Computed values

tetragonal Mg2PdSc2 (I4/mmm), neutral antisite Sc on the Pd sublattice (Sc(Pd)), relative to the pure elements, supercell of 25 atoms / revTPSS (remark: doubtful: it includes the strain energy of another functional's geometry) / E_f: 2.36 eV
perovskite O3VY (Pnma), Cl atom occupying an O lattice site (Cl(O)) (5-fold site), site fraction 1/24 / r2SCAN+rVV10 / calculated largest eigenvalue gap in the neighborhood of the Fermi level: 0.337 eV / calculated energy gap between occupied and unoccupied states: 0.000 eV; vs lab value: undoped O3VY (perovskite, Pnma): band gap 1.7 eV (single crystal, RIXS at O K edge)
orthorhombic HgP2Sr2 (Cmc21), Te atom occupying a P lattice site (Te(P)) (8-fold site), site fraction 1/12 / PET-OMat-S+D3(BJ) (machine-learned potential) / substitution energy: -0.61 eV
trigonal Pt4S3Te5 (P3m1), I atom occupying a Te lattice site (I(Te)) (site 2 of 5), site fraction 1/20 / HSE06+D3(BJ) (remark: doubtful: it relaxed to a cell whose proportions differ from the given one's by over 8%) / substitution energy: 0.88 eV
ZrTi4Ir (C2/m), (010) surface, 6.7 Å film / PBEsol / γ_surf: 2.02 J/m2
Au4AgCu2 (Pbam), neutral Au-on-Ag antisite, 28-atom cell / r2SCAN / average outward breathing displacement of the defect's nearest neighbours: -0.003 Å / largest displacement of a host atom: 0.045 Å
monoclinic Ge2HfO8Zr (Pm), neutral antisite Ge on the Hf sublattice (Ge(Hf)), supercell size: 48 atoms / HISS+SOC / calculated largest eigenvalue gap in the neighborhood of the Fermi level: 4.707 eV / calculated energy gap between occupied and unoccupied states: 4.707 eV
rhombohedral Cl2F2La2Se (R-3m), two-dimensional crystal, thickness 1 layer / vdW-DF2 / directionally averaged hole effective mass (harmonic mean): 0.710 m0
orthorhombic Au2Ir6TaY7 (Imm2), two solute atoms far from each other / MS-PBEl / DOS near EF (about ±0.4 eV): 0.573 states/eV per atom
rhombohedral Bi2K2LiRb3 (R-3m) / rev-vdW-DF2 / bulk elastic modulus: 11 GPa
Y3Sc2Sb3 (P63/mcm) / HSE06 / DOS near EF (about ±0.4 eV): 0.606 states/eV per atom
YBO2Se (Cmc21), S substituting for O (next to 2 B), 1 in 12 / HSE06 (remark: doubtful: it includes the strain energy of another functional's geometry) / substitution energy: 4.15 eV
monoclinic Mg2O4SnZn (Pm), Li atom occupying a Mg lattice site (Li(Mg)) (site 2 of 2), 25% Li substitution / HSE06 / calculated energy gap between occupied and unoccupied states: 0.000 eV
cubic AmP (Fm-3m), (1 1 0)-oriented surface, film 11.9 angstroms in thickness / HSE06 (remark: doubtful: it includes the strain energy of another functional's geometry) / γ_surf: 0.66 J/m2
monoclinic Ag2Cr2S6Si (C2/m) / PET-OMat-S (machine-learned potential) (remark: not the ground state) / V/N: 20.7 Å^3/atom
AuIn2 (P31m), Ag substituting for Au (site 1 of 2), 1 in 9 / optB88-vdW / DOS near EF (about ±0.4 eV): 0.410 states/eV per atom
tetragonal FeHf3Mn2 (P4/mmm) / r2SCAN / magnetic moment per atom: 0.24 Bohr magnetons per atom
blossite (Cu2O7V2), (0 1 0)-oriented surface, film 5.1 angstroms in thickness / HISS (remark: not the ground state; doubtful: it includes the strain energy of another functional's geometry) / γ_surf: 0.40 J/m2
tetragonal Cu2LaO2Te2Y (P4mm), neutral La vacancy defect (Vac(La)), relative to the pure elements, supercell of 32 atoms / MACE-MPA-0+D3(BJ) (machine-learned potential) / E_f: 7.55 eV
orthorhombic As2Cr (Cmc21), (1 0 0)-oriented surface, film 9.1 angstroms in thickness / HSE06 / magnetic moment per atom: 0.94 Bohr magnetons per atom
monoclinic Ag2Al (P21/m), (0 1 0)-oriented surface, film 10.4 angstroms in thickness / r2SCAN / avg. NN distance rNN: 2.680 Å / film thickness (nucleus to nucleus): 8.934 Å / minimum nearest-neighbour distance: 2.620 Å
PtAuAgZn (P4mm), (110) surface, 6.1 Å film / r2SCAN+SOC (remark: doubtful: it includes the strain energy of another functional's geometry) / γ_surf: 1.35 J/m2
hexagonal CoRuTa (P63/mmc) / r2SCAN / V/N: 13.6 Å^3/atom
monoclinic Ac2MnO6Zn (C2/m) / HSE06 / calculated largest eigenvalue gap in the neighborhood of the Fermi level: 2.844 eV / calculated energy gap between occupied and unoccupied states: 2.844 eV / maximum local spin moment: 2.752 μ_B
PbCd3Se4 (Cm) / HSE06 / calculated energy band gap: 1.55 eV
CaLaPTe (R3m) / HSE06 / calculated largest eigenvalue gap in the neighborhood of the Fermi level: 1.385 eV / calculated energy gap between occupied and unoccupied states: 1.385 eV
YPdZn (P-62m), (10-10) surface, 18.7 Å film / PET-MAD-S 1.6 (machine-learned potential) / γ_surf: 1.49 J/m2
tetragonal GaIr2Ti (I4/mmm) / PBEsol / V/N: 14.1 Å^3/atom
triclinic GeLa8P4Se2Si (P-1) / PBEsol / density: 5.635 g/cm3 / avg. NN distance rNN: 2.993 Å / a-axis length: 8.507 Å / unit-cell parameter b: 8.535 Å / c lattice constant: 8.538 Å / average nearest-neighbor distance around Ge (CN = 6): 3.052 Å
Fe3Al (Fm-3m), Ru substituting for Al, 1 in 8 / r2SCAN / DOS near EF (about ±0.4 eV): 0.698 states/eV per atom / spin polarization near EF: -49.15 % / total magnetization of the cell: 62.37 μ_B / maximum local spin moment: 2.730 μ_B
cubic AsMnMo (F-43m) / LDA / calculated energy band gap: 0.00 eV
monoclinic Co2Ni5Pt2 (C2/m), (1 0 0)-oriented surface, film 10.2 angstroms in thickness / WC / DOS near EF (about ±0.2 eV): 1.404 states/eV per atom / spin polarization near EF: -74.60 % / maximum local spin moment: 1.984 μ_B